Q: What does LDA give for sodium niobium oxide [R3c] (remark: doubtful)?
A: The calculated smallest direct gap is 2.761 eV.
In the lab, NaNbO3 (Pbcm) shows a smallest direct gap of 4.45 eV (295 K, spectroscopic ellipsometry).

Q: What does MACE-MPA-0 (machine-learned potential) give for Ga2PN [P-4m2]?
A: The volume is 16.1 Å³ per atom.

Q: What does Stillinger-Weber (force field) give for ordered CdS0.5Se0.5 [Pmn21] ([100]–[010] shear strain: +2.4%)?
A: The energy relative to the unstrained cell is 1.720 meV/atom and the shear stress is 0.876 GPa.

Q: What does PBE give for thallium arsenic selenide [R3m] (biaxial ε_∥ = -1%, (10-10) plane) (remark: doubtful)?
A: The mean electronic relative permittivity is 10.60 and the long-wavelength refractive index (mean over directions) is 3.256.
Experiment gives unstrained Tl3AsSe3 (R3m) a refractive index of 3.15 (single crystal, at 3390 nm, light polarisation listed as perpendicular, [100] acoustic wave).

Q: What does PBEsol give for C14 HfAl2 (biaxial ε_∥ = +0.8%, (0001) plane)?
A: The calculated band gap is 0.00 eV.

Q: What does PBEsol give for Cs2Tl2Br3Cl3 [Fmm2] (+0.8% strain applied along the [010] axis)?
A: The mean electron mass is 0.23 electron masses.

Q: What does PBE+D3(BJ) give for ordered WS1.5Se0.5 [P3m1] (+3% strain applied along the [11-20] axis)?
A: The mean transverse strain is -0.520 %.

Task: estimate the WC result for a 2D form of ZrVAs2Cl2.
Answer: calculated band gap 0.00 eV

Q: What does r2SCAN give for 4H-carborundum [P63mc] (biaxial ε_∥ = -2.4%, (0001) plane)?
A: The volume is 9.9 Å³ per atom.
Experimentally, unstrained SiC (R3m) has a volume of 10.33 Å³/atom (diffraction).

Q: What does PBEsol give for Li3Hg [Fm-3m]?
A: The density of states within about 0.2 eV of the Fermi level is 0.411 states/eV per atom and the mean Fermi velocity is 8.003 10⁵ m/s.

Task: estimate the PBE result for Y3Co2Sn5Ge2 [Cmmm].
Answer: volume 21.9 Å³ per atom

Task: estimate the PBE result for InGaO3 [R32] (biaxial ε_∥ = -2.25%, (10-10) plane).
Answer: lowest optical phonon at the zone centre (negative if imaginary) 126.0 cm⁻¹, mean electronic relative permittivity 4.839 and long-wavelength refractive index (mean over directions) 2.200

Q: What does LDA give for 1T-platinum ditelluride (biaxial ε_∥ = -2%, (10-10) plane) (remark: doubtful)?
A: The mean Fermi velocity is 5.503 10⁵ m/s.

Q: What does HSE06+D3(BJ) give for BiSbS2I2 [Pmn21] ([100] axis strained by +1.5%, remaining dimensions unchanged) (remark: doubtful: the step to a band edge, which was taken from another method's bands, may not hold here)?
A: The calculated band gap is 2.26 eV.

Q: What does LAK give for Zr2AlC [P63/mmc] (lattice fixed to that of Ti2AlC)?
A: The density of states within about 0.2 eV of the Fermi level is 0.467 states/eV per atom.

Task: estimate the PBE result for ScIn2AlN4 [P4mm] (+2.4% uniaxial strain along [110]).
Answer: mean transverse strain -0.693 %

Q: What does rSCAN give for a sheet of BiSb3Se3Te3?
A: The hole mass (harmonic mean over directions) is 0.494 m_e.

Q: What does PET-MAD-S 1.6+D3(BJ) (machine-learned potential) give for demicheleite-(Br) (bismuth sulfide bromide) (biaxial ε_∥ = -2%, (010) plane)?
A: The energy relative to the unstrained cell is 2.631 meV/atom and the mean in-plane stress, positive in tension is -0.779 GPa.

Q: What does PBEsol give for LiNa2CuSe2 [P-6m2] (biaxial ε_∥ = -1%, (0001) plane) (remark: without LO-TO splitting)?
A: The top optical phonon is 477 cm⁻¹.

Q: What does r2SCAN give for Al3As2Sb [Cm] (biaxial ε_∥ = +1%, (001) plane)?
A: The lattice constant a is 13.82 Å, the lattice constant b is 4.177 Å, the lattice constant c is 11.60 Å, the density is 3.865 g/cm³, the mean distance to the nearest neighbour is 2.502 Å and the shortest distance from Sb to its first shell of neighbours is 2.635 Å.

Task: estimate the MACE-MPA-0 (machine-learned potential) result for Ru2Co5Ge2Si2 [P3m1].
Answer: volume 12.8 Å³ per atom

Task: estimate the PET-OMat-S (machine-learned potential) result for AlTaO4 [P-4m2] (at 4.5 GPa).
Answer: volume 9.9 Å³ per atom
As measured, AlTaO4 (C2/m) at ambient pressure has a volume of 11.73 Å³/atom (diffraction).

Task: estimate the r2SCAN result for a 2D form of WVS4 (under an in-plane biaxial strain of +1.6%).
Answer: work function 6.05 eV

Task: estimate the MACE-MPA-0 (machine-learned potential) result for TiHf2NbO8 [P2] (-1.5% strain applied along the [010] axis).
Answer: energy relative to the unstrained cell 1.033 meV/atom and uniaxial stress, positive in tension -1.611 GPa